Experiment gives CO2 (alpha-CO2 (cubic), Pa-3) a highest zone-centre phonon of 2344 cm⁻¹ (film, 65 K, infrared transmission spectroscopy). With rVV10, we obtain for CO2 (P42/mnm) (at 2 GPa) (remark: without LO-TO splitting) a highest-frequency Γ mode without LO–TO splitting of 2309 cm^-1. With r2SCAN meta-GGA, we obtain for TiCdK$_{2}$O$_{4}$ (I$\bar{4}$) a calculated lowest direct band-gap energy E$_{dir}$ of 3.916 eV.